DFT results

Ru₇Co (P4/mmm, No. 123) by DFT-LDA -> average DOS within approximately ±0.2 eV of the Fermi level 1.118 states/eV per atom
Si₄GeC₃ (P4̄3m, No. 215) by r2SCAN meta-GGA (remark: doubtful) -> average DOS within approximately ±0.2 eV of the Fermi level 0.085 states/eV per atom
GeTiO₃ (Amm2, No. 38) by GGA-PBEsol -> atomic volume 12.0 Å^3/atom
Fe₅Co₂Pd₂Mn (Amm2, No. 38) by GGA-PBEsol -> average DOS within approximately ±0.2 eV of the Fermi level 0.967 states/eV per atom, electron spin polarization in an energy window around EF -20.07 %, largest on-site spin moment 2.791 μ_B
HfNbN₂ (P6̄m2, No. 187), uniaxial [112̄0] strain of +1% by GGA-PBEsol -> min. optical phonon freq. at Γ (imag. as negative) 136.8 cm⁻¹
Sc₂ZrHfO₇ (Cmc2₁, No. 36), fixed Sc₂ZrGeO₇ cell by DFT-LDA -> computed smallest valence-to-conduction band gap at the same k-point 2.917 eV
InGaSSe, sheet by GGA-PBEsol -> computed smallest valence-to-conduction band gap at the same k-point 1.354 eV
CoAu₂In₃ (P3m1, No. 156) by GGA-PBEsol -> electron spin polarization in an energy window around EF -39.91 %, largest on-site spin moment 1.459 μ_B
CrBr₃, two-dimensional crystal, both in-plane lattice constants changed by +1% by optB86b-vdW -> computed energy gap 1.51 eV
FePt₂Ni (P4/mmm, No. 123) by GGA-PBE -> ΔEf -0.17 eV per atom
WReS₃Te (P2₁/m, No. 11) by r2SCAN+rVV10 (remark: without LO-TO splitting) -> maximum zone-center phonon frequency (no LO-TO splitting) 407 cm⁻¹
Lu₂Ni₁₂As₇ (P6̄, No. 174) by GGA-PBE -> atomic volume 13.6 Å^3/atom
GaBO2S (Ima2), +1.2% shear strain between [010] and [001] by GGA-PBE -> energy relative to the unstrained structure 0.125 meV per atom, stress in shear 0.248 GPa
LiGaS2 (P-3m1), +1.5% biaxial strain in the (0001) plane by GW (G₀W₀@PBE) -> computed smallest valence-to-conduction band gap at the same k-point 3.081 eV [experimental value: LiGaS2 (Pna21): optical gap 4.02 eV (at 80 K, from a Tauc plot of absorption, on a single crystal)]
Na₂NiO₂ (I4/mmm, No. 139) by WC (remark: not the ground state) -> largest on-site spin moment 1.285 μ_B
ordered In₀.₅Al₀.₅N (P6̄m2, No. 187) by GGA-PBEsol -> ΔEf -0.41 eV per atom